Formula  Space group  System  Functional  Volume [Å³ per atom]  expt.
Ti5Ta  Cmmm  -  EAM (force field)  17.8  -
TiMoAu  P4/nmm  -  r²SCAN  16.2  -
Pb2HgSTe2  Imm2  -  MACE-MPA-0 (machine-learned potential)  32.1  -
HfZrGeP  R3m  -  MS-B86bl  19.2  -
SrO2  Immm  -  GGA-PBEsol  14.9  SrO2 (I4/mmm): volume = 13.76 Å³/atom (diffraction)
Cd2Zn4SOTe4  C2  -  GGA-PBEsol  24.8  -
PtZn3  P4/mmm  -  GGA-PBEsol  14.1  -
MgZnO2  P4/mmm  -  HSE12s  9.4  -
Sc2TiAlN  P4/mmm  -  MACE-MPA-0 (machine-learned potential)  16.2  -
La2PSb  P4/mmm  -  TM  30.7  -
Al4P2AsSb  I-4  -  PET-OMAD-S (machine-learned potential)  22.9  -
LaGa2Ge2  P-3m1  -  BEEF-vdW  23.7  -
CuAl2Se3I  Cm  -  GGA-PBEsol  24.7  -
MgPt4PdSb  P4/mmm  -  MS-B86bl  16.7  -
SrMgGe  Pnma  -  N12  24.9  -
B2PSb  R3m  at 12 GPa  OFR2  13.7  -
NbV2C2  R-3m  -  OFR2  11.0  -
CaRhP  I4_1md  -  MACE-MPA-0 (machine-learned potential)  19.4  -
Ba2Cu2ZnO2Se2  I4/mmm  -  PET-OMat-S (machine-learned potential)  19.0  -
AlSiS  R-3m  -  LDA  20.9  -
Pd3Mg  R-3m  -  PET-MAD-S 1.6 (machine-learned potential)  15.2  -
Sr4Bi2O  I4/mmm  -  vdW-DF3-opt1  30.6  -
Al3InPAsSb2  Amm2  -  GGA-PBEsol  26.5  -
La2Rh4NiPdB2  I4/mmm  -  WC  15.1  -
AgMnInS3  P1  +1% biaxial strain in the (001) plane  Hartree-Fock  27.5  -
Be3Mg2CdSe6  C2  -  TM  21.4  -
ZnHfN2  P3m1  +3% axial strain in the [0001] direction  r²SCAN  12.2  -
MgAl2B6  P6/mmm  -  HSE12s+SOC  8.6  -
MgGa2GeN4  I-4  -  r2SCAN+rVV10  11.5  -
ScHf2Ir3  P4/mmm  -  AM05  16.7  -
Mo2GeSi3  Amm2  -  GGA-PBEsol  13.7  -
Al6P3SbAs2  Cm  -  r²SCAN  22.6  -